Calculated properties

With DFT (PBE), we obtain for a (0 0 1) slab of Mg2MnB6 (magnesium manganese boride) in C2/m, #12 (18.6-Å-thick slab) a magnetic moment per atom of 0.29 μB per atom.
Calculations on a (10-10) slab of TiFeS2 (titanium iron sulfide) in P-3m1, #164 (5.8-Å-thick slab) with DFT (PBE) yield a magnetic moment per atom of 0.55 μB per atom.
In the lab, EuS (Fm-3m) shows a saturation moment per atom of 3.45 μB. Calculations on EuS (europium sulfide) in Fm-3m, #225 with DFT (PBE) yield a magnetic moment per atom of 3.46 μB per atom.
With DFT (PBEsol), we obtain for a (110) surface slab of TiFeSb (titanium iron antimonide) (thickness ~8 Å, Sc replacing the outermost Ti atoms) a magnetic moment per atom of 0.11 μB per atom.
With DFT (PBE), we obtain for VNiP (vanadium nickel phosphide) in F-43m, #216 a magnetic moment per atom of 0.62 μB per atom.
With HSE06 hybrid DFT, we obtain for scacchite (MnCl2) in R-3m (remark: not the ground state) a magnetic moment per atom of 1.67 μB per atom.
Calculations on a (100) surface slab of Zr-Pt-Zn compound Zr4PtZn (~11 Å slab cut parallel to {001} of the tetragonal parent structure, with Ti occupying the outermost Zr sites) with WC yield a magnetic moment per atom of 0.15 μB per atom.
With r2SCAN meta-GGA, we obtain for a (1 0 0) slab of Fe2AlB2 MAB phase (7.2-Å-thick slab) a magnetic moment per atom of 0.68 μB per atom.
Experimentally, Fe0.333Co0.333Ni0.333 (alloy, Fm-3m) has a saturation moment per atom of 1.702 μB (5 K, SQUID magnetometry). Calculations on FeCoNi in C2/m with r2SCAN meta-GGA yield a magnetic moment per atom of 1.67 μB per atom.
With DFT (PBE), we obtain for a (0 0 1) slab of B20 CoGe in P213, #198 (9.3-Å-thick slab) a magnetic moment per atom of 0.18 μB per atom.
Calculations on the (100) surface of FeCo4 in C2/m (7.1 Å film) with DFT (PBEsol) yield a magnetic moment per atom of 1.84 μB per atom.
With DFT (PBE), we obtain for the Mn-Co-Pd compound MnCoPd2 in Pmmm, #47 a magnetic moment per atom of 1.61 μB per atom.